DFT results

When Ba2SrO3 in Immm (+1.5% uniaxial strain along [010]) is calculated with r²SCAN, the softest optical mode frequency at q = 0 (negative if unstable) is 50.53 cm⁻¹, the mean clamped-ion dielectric constant is 3.786 and the long-wavelength refractive index n_∞ averaged over polarisation directions is 1.946.
When Ta2Mo3IrAl2 in P4mm is calculated with MACE-MPA-0 (machine-learned potential), the C44 is 57.72 GPa, the ν_H is 0.363, the longitudinal wave speed c_L in a polycrystal is 4.824 km/s, the polycrystalline shear wave velocity is 2.235 km/s and the Θ_D (elastic) is 299.7 K.
When CuSc3N2S2 in P-4m2, no. 115 (on the lattice of CuIn3N2S2) is calculated with HSE, the calculated energy gap is 1.20 eV.
When TiRu2NiAl2 in Cmmm, no. 65 (on the lattice of TiRu2RhAl2) is calculated with r²SCAN, the softest optical mode frequency at q = 0 (negative if unstable) is 152.7 cm⁻¹.
When TiMn2O6 in P-31m, no. 162 is calculated with mTASK (remark: not the ground state), the largest on-site spin moment is 3.100 Bohr magnetons.
When Ba2SrHf2O7 in I4/mmm is calculated with HSE, the calculated lowest direct bandgap is 5.335 eV.
When InAl2As3 in I-4m2, no. 119 (on the lattice of InAl2P3) is calculated with HSE, the calculated lowest direct bandgap is 2.185 eV.
When ordered Ta0.5Nb0.5P in Pmm2, no. 25 is calculated with PET-MAD-S 1.6 (machine-learned potential), the E_f is -1.06 eV atom⁻¹.
We ran MVS on BaAuSn in P-6m2, no. 187 and found that its mean density of states in a window of roughly ±0.2 eV centred on E_F is 0.618 states/eV per atom and its average Fermi velocity is 4.926 10⁵ m/s.
When ZnPSe in Pmn21, no. 31 (on the lattice of CoPSe) is calculated with r²SCAN, the mean nearest-neighbour distance is 2.156 Å and the mean distance d_avg of the 6 nearest atoms from the Zn site is 2.345 Å.
When BaLaCuO4 in I4mm is calculated with GGA-PBEsol, the volume is 13.7 Å3/atom.
When Ta2SbAsO10 in P-4, no. 81 is calculated with r²SCAN, the volume is 12.8 Å3/atom.
We ran GGA-PBEsol on AgZrPd2 in P4/mmm, no. 123 and found that its directionally averaged resistivity–mean free path product is 15.29 10⁻¹⁶ Ω m², its product of resistivity and electron mean free path in the ab plane is 13.34 10⁻¹⁶ Ω m², its c-axis resistivity–mean free path product is 21.62 10⁻¹⁶ Ω m² and its ν_H is 0.356.
When MgBe3O4 in Cm, no. 8 is calculated with DFT-LDA, the compression modulus is 191 GPa.
When Na3ZnF6 in C2/m is calculated with PET-MAD-S 1.6 (machine-learned potential), the softest optical mode frequency at q = 0 (negative if unstable) is 72.44 cm⁻¹.
When InAl3Sb4 in P3m1 (+1% biaxial strain in the (11-20) plane) is calculated with PBEsol+D3(BJ), the calculated energy gap is 0.54 eV.
When ZnZr2N in R3m, no. 160 (on the lattice of MgZr2N) is calculated with optB86b-vdW, the mean density of states in a window of roughly ±0.2 eV centred on E_F is 0.716 states/eV per atom and the average Fermi velocity is 3.111 10⁵ m/s.
When ZrTi2CuIn2 in I4/mmm, no. 139 is calculated with PET-OMat-S (machine-learned potential) (remark: without LO-TO splitting), the top zone-centre optical mode is 234 cm⁻¹.
When ordered Cd0.625Hg0.375S in P3m1, no. 156 is calculated with PET-OMat-S (machine-learned potential), the softest optical mode frequency at q = 0 (negative if unstable) is 16.55 cm⁻¹.
When ScAgCd2 in Fm-3m, no. 225 is calculated with SevenNet-l3i5 (machine-learned potential), the softest optical mode frequency at q = 0 (negative if unstable) is 88.33 cm⁻¹.
We ran r²SCAN on TiCr2CN2 in P3m1, no. 156 and found that its net magnetization is 0.11 Bohr magnetons per atom.
We ran GGA-PBEsol on TaP in I41md, no. 109 (-3.6% uniaxial strain along [001]) (remark: without LO-TO splitting) and found that its top zone-centre optical mode is 421 cm⁻¹. As measured, unstrained TaP (I41md) has a highest zone-centre phonon of 411 cm⁻¹ (single crystal, Raman at room temperature).
We ran HSE06+BSE on zinc-blende AlP (-1% uniaxial strain along [110]) and found that its BSE refractive index at 589 nm is 3.097. When unstrained AlP (F-43m) is measured, the refractive index is 2.97 (at the band-gap photon energy).
We ran HSE on MgCdSc8Zr2 in I4/mmm, no. 139 (+1.6% biaxial strain in the (110) plane) and found that its calculated energy gap is 0.00 eV.